Within r²SCAN+rVV10, MnNiSi [P4/nmm] is found to have an average volume per atom of 12 Å^3/atom.
Within r2SCAN, Ag2Se [No. 142] (spin polarisation off) is found to have an average volume per atom of 21 Å^3/atom. In experiments on Ag2Se (P212121), the volume is 19.86 Å³/atom (290 K, diffraction).
Li2Zn3Al3 [No. 216] was studied in r2SCAN, where its average volume per atom equals 18 Å^3/atom.
AlO(OH) [No. 160] was studied in HSE06+D3, where its average volume per atom equals 8 Å^3/atom. In the lab, AlO(OH) (Pnma) shows a volume of 7.38 Å³/atom (diffraction).